First-principles data

antifluorite K2S by vdW-DF-C09 => cell volume per atom 32.8 A^3/atom [measured: volume = 33.65 Å³/atom (diffraction)]
Sr6Pb2SO [Fm-3m] by DFT-r2SCAN => calculated energy band gap 0.18 eV